DFT results

CdZnS₂ in P3m1, +2% biaxial strain in the (0001) plane | DFT-HSE06 | calculated band gap: 2.33 eV
Ge3Si2C in I-4m2, at 2.5 GPa | DFT-PBEsol | calculated band gap: 0.00 eV
Ti₄Bi₂SbAs₅ in Pm | DFT-PBEsol | calculated band gap: 0.00 eV
Pb2SeTe in R-3m | DFT-PBEsol | calculated band gap: 0.42 eV; vs lab value: PbSe0.5Te0.5 (alloy, Fm-3m): band gap = 0.3 eV (300 K, optical gap)
TaNbN in P4/nmm | DFT-HSE06 | calculated band gap: 0.00 eV
Cu₃In₂ in P-3m1 | DFT-HSE06 | calculated band gap: 0.00 eV
Na₂In₃Br₅ in C2/m | GW (G₀W₀@r2SCAN) | calculated band gap: 3.22 eV
Na7TaO6 in R3 | DD-RSH-CAM | calculated band gap: 6.29 eV
W₃S₅Se in P3m1 | rVV10 | calculated band gap: 0.75 eV
TaTiSb in P4/nmm | DFT-HSE06 | calculated band gap: 0.00 eV
InSbSeTe2 in Cm | r2SCAN+D3(BJ) (remark: doubtful: so small a gap may close between the k-points) | calculated band gap: 0.09 eV
stannite copper zinc germanium selenide in I-42m, -2% biaxial strain in the (001) plane | HISS | calculated band gap: 1.48 eV; vs lab value: unstrained Cu2ZnGeSe4 (phase not stated): band gap = 1.57 eV (300 K, direct, average or recommended value)
LuZrCu₂Ga₂ in P-6m2 | DFT-PBEsol | calculated band gap: 0.00 eV
Ga₂S₂Te in Cc, +3% uniaxial strain along [100], other dimensions held | evGW0@PBEsol | calculated band gap: 2.95 eV
Sn4S3Se in I4/mmm, on the lattice of Pb4S3Se | DFT-r2SCAN | calculated band gap: 0.00 eV; vs lab value: SnS0.75Se0.25 (alloy, orthorhombic, Pnma): smallest direct gap = 1.2 eV (film, UV-Vis transmission)
GeSi5N8 in F-43m, at 4 GPa | DD-r2SCANH | calculated band gap: 5.55 eV
AlN in F-43m, +1.5% uniaxial strain along [111] | PBE0 | calculated band gap: 5.23 eV; vs lab value: unstrained AlN (zinc blende, F-43m): band gap = 5.34 eV (indirect)
Ca₂AlTaO₆ in Fm-3m | mTASK | calculated band gap: 4.93 eV
ScPtAs in F-43m, on the lattice of ScPtSb | WC | calculated band gap: 0.00 eV
NaBiS₂ (sodium bismuth sulfide) in R-3m | DD-r2SCANH+SOC | calculated band gap: 1.75 eV; vs lab value: NaBiS2 (alloy, Fm-3m): band gap = 1.4 eV (nanostructure, optical absorption)
ScAlN₂ in P4/mmm, +1.2% biaxial strain in the (001) plane | DFT-HSE06 | calculated band gap: 1.84 eV
W₁₀CuAg in Immm | HISS | calculated band gap: 0.00 eV
Sr2MgTeO6 in C2/m | DD-RSH-CAM | calculated band gap: 6.39 eV
ZnAs₂Te in R3m | HSE06+D3(BJ) | calculated band gap: 0.76 eV